Crystal & Space group & System & expt. & Method & Remark & Result \\
\hline
In2PSb & No. 156 & (11-20) facet, film thickness 4.3 Å & - & DFT-LDA & - & ionization potential 5.41 eV \\
Mg2CdZnO4 & Pmm2 & - & - & DFT (PBEsol) & doubtful: the cell and its end members may not have kept one structure & energy of mixing ΔE_mix (reference states: Mg3ZnO4 and Cd3ZnO4, both in space group Pmmm) 48.14 meV/atom \\
W3Nb2 & No. 69 & - & - & PET-MAD-S 1.6 (machine-learned potential) & - & shear modulus (VRH average) 81.86 GPa; modulus of elasticity (Hill average) 213.7 GPa; isotropic Poisson ratio (VRH) 0.305; v_L (polycrystal) 4.468 km/s; transverse wave speed c_T in a polycrystalline solid 2.365 km/s; Θ_D (elastic) 307.7 K \\
Ga2AsSb & No. 160 & Se substitutional on Sb (site 2 of 2), 1 out of 8 & - & r2SCAN meta-GGA & - & lattice constant a 4.175 Å; lattice constant c 40.92 Å; average distance from the dopant site to its 4 nearest neighbors 2.586 Å; relative change in volume per atom -0.245 % \\
WMoTe4 & No. 2 & - & - & rVV10 & - & lattice constant a 3.598 Å; length of lattice vector b 6.235 Å; lattice constant c 14.68 Å \\
AlGaSb2 & No. 160 & (11-20) facet, film thickness 6.6 Å & - & DFT (PBE) & - & electron affinity 4.67 eV \\
VAl3O6 & R3 & Ti substituting for V, 1 in 4 & - & DFT (PBE) & - & calculated max. energy gap near E_F 3.020 eV; calculated E_gap (HOMO-LUMO) 0.000 eV \\
wurtzite CdS & P63mc & neutral S vacancy, 36-atom cell, S-rich & - & r2SCAN meta-GGA & doubtful: it includes the strain energy of another functional's geometry & formation enthalpy 2.69 eV \\
SiGe3N4O2 & No. 1 & - & - & MACE-MPA-0+D3(BJ) (machine-learned potential) & - & V/N 13.4 Å3/atom \\
InCuSSe & No. 9 & (010) facet, film thickness 4.0 Å & bulk InCuSSe (alloy, I-42d): band gap = 1.2 eV & DFT (PBE) & - & calculated band gap 1.37 eV \\
TaTe4 & No. 124 & - & - & DFT-LDA & doubtful: it includes the strain energy of another functional's geometry & ΔE_f -0.19 eV per atom \\
Cu3Au-type Pt3Ti & - & (111) facet, film thickness 11.3 Å & - & r2SCAN meta-GGA & - & surface energy 1.88 J/m2 \\
BaNCSCl & No. 11 & (010) facet, film thickness 9.1 Å & - & r2SCAN meta-GGA & - & ionization potential 5.91 eV \\
GaInPAs & No. 160 & - & - & DFT (PBE) & - & V/N 25.1 Å3/atom \\
Cd2PI & No. 156 & (11-20) facet, film thickness 10.9 Å & - & DFT (PBE) & - & ionization potential 4.93 eV \\
HfZrO4 & Cmmm & (100) surface, 10.2 Å film & - & DFT (PBE) & - & surface energy 1.14 J/m2 \\